CsRbSb₂O₆ in No. 225 by BLYP (remark: doubtful) => N(E) within ~0.4 eV of EF 0.289 states/eV per atom
ScGa₂AlN₄ in No. 10 by PBEsol => ρ 5.764 g/cm3, ⟨dNN⟩ 2.090 Å, a 5.163 Å, lattice constant b 3.031 Å, c-axis length 5.213 Å, β (conventional cell) 109.2 degrees
Ti₂CN in No. 164 by PBE => a 2.990 Å, c-axis length 5.140 Å, ρ 5.080 g/cm3, ⟨dNN⟩ 2.147 Å, closest atom–atom distance 2.141 Å
PbCdTe₂, neutral vacant lead site (VPb) in a sheet, relative to the pure elements, supercell of 36 atoms by SevenNet-l3i5 (machine-learned potential) => formation energy E_f -0.06 eV
NaPb in No. 123, (1 1 0) face, film 7.1 angstroms in thickness by PBE+SOC => work function Φ 2.55 eV
CoIr₂ in No. 164 by MACE-MPA-0 (machine-learned potential) => atomic volume 13.6 Å³/atom
Sr₃GaN₃ in No. 176, (0001) face, film 5.4 angstroms in thickness by PET-OMat-S (machine-learned potential) => surface energy σ 0.46 J m-2
Mg5AgAuZn5 in Pm by PET-OMAD-S (machine-learned potential) => compression modulus 56 GPa
SnGeO4 in Cmmm, N substituting for O (next to 1 Ge and 2 Sn), 1 in 16 by PBE => net spin magnetization integrated over the cell 1 Bohr magnetons, maximum site-projected spin moment 0.551 Bohr magnetons
SiGe in No. 166 by rSCAN => calculated energy gap 0.63 eV [lab value: Si0.5Ge0.5 (alloy, amorphous): optical gap = 1.45 eV (film, hydrogenated a-Si,Ge:H, about 50 at.% Ge, glow discharge, Tauc plot)]
SnSi₂Ge₃ in No. 44, (0 1 0) face, H-capped slab of thickness 12.1 Å by PBE0@PBE => calculated Eg (direct) 1.875 eV
CoB in No. 62, (0 0 1) face, film 7.8 angstroms in thickness by PBE => N(E) within ~0.2 eV of EF 0.787 states/eV per atom
Ag₆SnSb in No. 25, neutral antimony-on-silver antisite (SbAg) (site 3 of 4), periodic cell with 32 atoms by PBE => N(E) within ~0.4 eV of EF 0.285 states/eV per atom
TiFeSb in No. 216 by PBE => a 5.970 Å
TaCr2 in P63/mmc, neutral Cr vacancy (site 1 of 2), 36-atom cell by PBEsol => average outward breathing displacement of the defect's nearest neighbours -0.077 Å, maximum atomic displacement in the host lattice 0.101 Å
AlP in No. 44, phosphorus-site arsenic (AsP), 1-in-16 doping, with -1% equibiaxial strain parallel to (110) by LAK (remark: doubtful: it includes the strain energy of another functional's geometry) => energy of substitution 0.48 eV
In₄GaAs₅ in No. 44, (1 0 0) face, film 6.5 angstroms in thickness by PBEsol (remark: doubtful: it includes the strain energy of another functional's geometry) => surface energy σ 0.63 J m-2
In₃Al₂As₂P₃ in No. 8 by SevenNet-0 (machine-learned potential) => longitudinal sound speed in the polycrystalline material 4.779 km/s, polycrystalline transverse sound velocity 2.522 km/s, Debye temperature derived from elastic moduli 287.2 K
HfNbAlC in No. 164 by PBE => heat of formation -0.64 eV atom⁻¹
GaAl₃As₄ in No. 6, neutral vacant aluminum site (VAl) (site 3 of 6), periodic cell with 32 atoms by PBE => average outward breathing displacement of the defect's nearest neighbours -0.051 Å, maximum atomic displacement in the host lattice 0.136 Å
In₂GaAsP₂ in No. 9 by PBE+D3 (remark: doubtful: it includes the strain energy of another functional's geometry) => formation energy referenced to the Cmc21 phases of Ga₃AsP₂ and In₃AsP₂ 4.403 meV/atom
GeZrO₄ in No. 65, (0 1 0) face, film 6.7 angstroms in thickness by r2SCAN+rVV10 => valence band maximum below the vacuum level 7.83 eV
V₂N₃ in No. 164, vanadium-site molybdenum (Mo_V), 1 of 14 replaced by r2SCAN => energy of substitution 1.24 eV
MgAg2 in C2/m, neutral Ag vacancy (site 2 of 3), 36-atom cell, Ag-rich by PBE => formation energy E_f 0.91 eV
GeSiCSn in No. 160, (11-20) face, film 5.7 angstroms in thickness by PBEsol => work function Φ 4.85 eV
GeSi₃C₃Sn in No. 25 by PBE+D3(BJ) => N(E) within ~0.4 eV of EF 0.140 states/eV per atom
La₉Pd₅Pt in No. 1 by r2SCAN => atomic volume 28.1 Å³/atom
Pd in No. 225, substitutional indium atom (InPd), 1 of 27 replaced by LDA (VWN) => N(E) within ~0.4 eV of EF 1.571 states/eV per atom
D022 TaAl₃, (1 0 0) face, film 3.8 angstroms in thickness by r2SCAN => surface energy σ 2.19 J m-2
MnP-type NiSi in No. 62 by PBEsol => a 5.084 Å, lattice constant b 3.371 Å, c-axis length 5.511 Å, ρ 6.102 g/cm3, ⟨dNN⟩ 2.265 Å, closest atom–atom distance 2.265 Å [lab value: a = 5.178, b = 3.331 Å (orthorhombic Pnma, Pnma setting, powder XRD, on the paper's own axes), density = 5.927 g/cm³ (X-ray)]
BiSb in No. 160, (11-20) face, film 11.0 angstroms in thickness by PET-MAD-S 1.6+D3(BJ) (machine-learned potential) => surface energy σ 0.72 J m-2
TiCoSi in No. 62 by MACE-MPA-0 (machine-learned potential) => atomic volume 13.1 Å³/atom